Calculated properties

At the DFT-PBEsol level, rhombohedral magnesium metagermanate (space group R3) (-3.6% (0001) biaxial strain, out-of-plane dimension fixed) shows a theoretical band gap of 3.32 eV. Experimentally, unstrained MgGeO3 (Pbca) has an optical gap of 5.68 eV (polycrystal, 295 K, diffuse reflectance).
According to sX-LDA, K4Na2SbBi (space group P-6m2) has a theoretical band gap of 0.34 eV.
According to DFT-HSE06, zinc orthosilicate-II has a theoretical band gap of 4.66 eV. Measurements on Zn2SiO4 (willemite, R-3) find a band gap of 5.4 eV.
At the MS0 level, cubic AlPt7 (space group Fm-3m) (under 6 GPa) shows a theoretical band gap of 0.00 eV.
At the DFT-PBEsol level, tetragonal InIr4Sr2Ge3 (space group P-4m2) (in the unit cell of Ca2Ir4InGe3) shows a theoretical band gap of 0.00 eV.
According to DFT-r2SCAN, trigonal Al2NbMo3N2 (space group P3m1) has a theoretical band gap of 0.00 eV.
According to HISS, orthorhombic carbon dioxide (space group Pbcn) (under 4 GPa) has a theoretical band gap of 9.63 eV.
According to TASK, SrAg2SnSe4 (space group I-42m) has a theoretical band gap of 0.41 eV.